orthorhombic GeS2: theory against experiment

Volume: calculated: revPBE+D3 24.51 Å³/atom; optB86b-vdW 25.37 Å³/atom; r2SCAN+D4 25.55 Å³/atom; LDA 23.85 Å³/atom; GGA-PBEsol 26.06 Å³/atom; PET-MAD (a learned potential that was trained on r2SCAN), at its own relaxed structure and not DFT's 26.83 Å³/atom; r²SCAN 26.84 Å³/atom; r2SCAN+D3 25.35 Å³/atom; OFR2 25.68 Å³/atom; PET-OMat (a learned potential that was trained on PBE), at its own relaxed structure and not DFT's 29.46 Å³/atom; rVV10 25.9 Å³/atom; PET-OMATPES (a learned potential that was trained on r2SCAN), at its own relaxed structure and not DFT's 26.65 Å³/atom; vdW-DF-cx 25.29 Å³/atom; LAK 26.71 Å³/atom | experiment: 24.82 Å³/atom (diffraction)
Density: calculated: HSE06+D3 3.09 g/cm³; PBE+D3(BJ) 3.018 g/cm³; r2SCAN+rVV10 2.99 g/cm³ | experiment: 3.01 g/cm³ (orthorhombic, 298 K); 2.94 g/cm³ (orthorhombic, 287 K); 2.942 g/cm³ (orthorhombic, 287 K)